First-principles data

According to r²SCAN, ThCr2Si2-type ScCo₂Si₂ has an intrinsic resistivity at 300 K of 14 μΩ-cm.

At the HSE level, NH₄Cl₃ (P4̄2m) shows a computed bandgap energy of 3.1 eV.

At the r²SCAN level, NaYCo₂O₄ (P4/mmm) shows a largest atomic magnetic moment of 0.91 μB, a saturation magnetization of 0.00 T and an energy of the lowest non-ferromagnetic order relative to the ferromagnetic state of -60 meV per magnetic atom.

At the r²SCAN level, UTaB₄ (P6/mmm) shows a mass density of 12.66 g/cm^3, an E_compound − E_competing phases of -99 meV/atom, an E_coh of 7.14 eV atom⁻¹ and a N(EF) of 0.36 per eV per atom.

According to r²SCAN+U, ScAlMoO₆ (Pbcn) has a Γ_4ph/Γ_total of heat-carrying phonons at 300 K (r2SCAN+U, BTE) of 4 %, a r2SCAN+U Boltzmann-transport lattice thermal conductivity κl along the highest-κ direction at 300 K of 5.23 W m⁻¹ K⁻¹, a MFP above which phonons contribute half of κL at 300 K from the Boltzmann transport equation with r²SCAN+U of 14.9 nm and a directionally averaged isotopically pure lattice thermal conductivity κ_lat at 300 K from the Boltzmann transport equation with r²SCAN+U of 4.39 W m⁻¹ K⁻¹.

At the r²SCAN, for the best-conducting or the mean polarisation level, 1T-NbSe₂ shows a lowest plasmon energy ħω_p (highest-conductivity or averaged polarization) of 20.40 eV.

According to r²SCAN+rVV10, ScC2O3 (P-1) has a frequency of the most intense infrared-active mode of 1483 cm^-1, an integrated molar absorption coefficient of the strongest IR line of 1892 km/mol per formula unit, a total IR intensity per unit volume of 92.72 km/mol per Å³, a strongest IR peak intensity normalized to the sum of all IR intensities of 28 % and a maximum zone-center phonon frequency without the nonanalytic correction of 1833 cm^-1.

At the r²SCAN+rVV10 level, K₂Cu₃S₃ (P6̄2m) shows a spectral width of the transparent region above the lowest plasmon frequency of 1.67 eV, a photon-energy span of the hyperbolic band of 1.24 eV, a chroma of 15, a L* of 30, an a* value of 1 and a b* of -15.

At the GGA-PBE level, LiIn₃ (P6₃/mmc) shows a net magnetization of 0.0 μB/atom.

According to r²SCAN+rVV10, KIn2S3 (P-3m1) has an intermediate-to-maximum principal plasma frequency ratio of 1.

According to r²SCAN, PbGeS₂ (Pmc2₁) has an ε_inf of 11.59.

At the r²SCAN level, Zr₃B₂N₂ (R3̄m) shows a formation energy from the elements of -1.5 eV atom⁻¹.

At the r²SCAN+rVV10 level, ScTeCl (Cccm) shows a formation energy from the elements of -1.9 eV atom⁻¹.

According to anisotropic Eliashberg theory in PBEsol, Mg2TlPb (Fm-3m) has a superconducting critical temperature Tc (anisotropic Migdal–Eliashberg) of 2.7 K.

According to GW (G0W0@r²SCAN), CaSnS₂ (P4/nmm) (start: r²SCAN) has a computed bandgap energy of 0.8 eV.

At the HSE level, BaZnSiO₄ (I4̄) shows a computed bandgap energy of 5.6 eV.

At the r²SCAN+rVV10 level, LiScMg₂Sn₂ (P4̄m2) (remark: without LO-TO splitting) shows a highest optical phonon frequency at Γ of 287 cm^-1.

According to HSE, monoclinic Cu₂GeS₃ (without spin polarization) has a formation energy from the elements of -0.4 eV atom⁻¹. In the lab, Cu2GeS3 (Cc) shows a formation enthalpy of -226 kJ/mol (298 K, EMF).

According to r²SCAN+rVV10, CuPt-ordered InAlP₂ (R3m) has a mass density of 3.70 g/cm^3, an E_compound − E_competing phases of 29 meV/atom and an E_coh of 3.88 eV atom⁻¹.

According to DD-r²SCANH with spin-orbit coupling, Ca₃SbAs (R3̄) has a difference between the lowest direct and fundamental band gaps (E_dir − Eg) in DD-r2SCANH of 0.04 eV.

According to HSE, TlLaSe2 (R-3m) has a computed bandgap energy of 2.2 eV.

At the r²SCAN level, Sc₂TaMoC₄ (P6₃/mmc) shows a computed bandgap energy of 0.0 eV.

According to r²SCAN, LiHo₂In (Fm3̄m) has a mass density of 7.42 g/cm^3, an E_compound − E_competing phases of 8 meV/atom and a N(EF) of 0.62 per eV per atom.

At the r²SCAN, of the electrons alone, at long wavelengths level, HgPtS2 (C2/m) shows a birefringence of 0.897 and an optical index n of 3.157.

At the r²SCAN level, Li₂Ba₃Au₄ (I4/mmm) shows a net magnetization of 0.0 μB/atom.

At the HSE06, on the structure from r²SCAN, of the electrons alone, at long wavelengths level, VO₂F (Cc) shows a n_HSE06 of 2.084 and a birefringence Δn calculated with HSE06 of 0.422.

At the r²SCAN+rVV10 level, Na₅MgSnSb (Pmmn) shows a computed EP at the smallest direct gap of 2.85 eV and a computed absorption onset relative to the band gap of 0.12 eV.

At the r²SCAN level, NiPS₄ (P1̄) shows a mass density of 2.93 g/cm^3, an E_compound − E_competing phases of 50 meV/atom and an E_coh of 3.61 eV atom⁻¹.

According to r²SCAN, RePtB (P6̄m2) has a mass density of 17.92 g/cm^3, an E_compound − E_competing phases of 65 meV/atom, an E_coh of 6.74 eV atom⁻¹ and a N(EF) of 0.56 per eV per atom.

At the r²SCAN+rVV10 level, ZnSb2O6 (P42/mnm) shows a net magnetization of 0.0 μB/atom.

According to r²SCAN, SrPt₂Ga₂ (I4/mmm) has a formation energy from the elements of -0.9 eV atom⁻¹.

At the HSE level, LiInSe₂ (R3̄m) shows a computed minimum direct band gap of 1.87 eV. Experimentally, LiInSe2 (Pna21) has a band gap of 2.8 eV (295 K, optical absorption).